Simulation summary

Q: What does DFT-r2SCAN give for cubic Ce₃SiCl₃ (Pm-3m)?
A: The heat of formation is -1.9 eV atom⁻¹.

Q: What does DFT-r2SCAN give for orthorhombic AgTaSe₃ (Cmcm)?
A: The Fermi-level density of states normalized to its average on the emptier side is 0.12 and the average density of states on the emptier side is 0.24 per eV per atom.

Task: estimate the DFT-HSE06 result for tetragonal Cu₂CdHfTe₄ (P-42m).
Answer: calculated minimum vertical gap between the valence and conduction bands 2.29 eV

Q: What does DFT-HSE06 give for cubic lithium metaaluminate (Fd-3m)?
A: The mean atomic volume is 8 Å^3/atom.
In the lab, LiAlO2 (P41212) shows a volume of 10.43 Å³/atom (345 K, diffraction).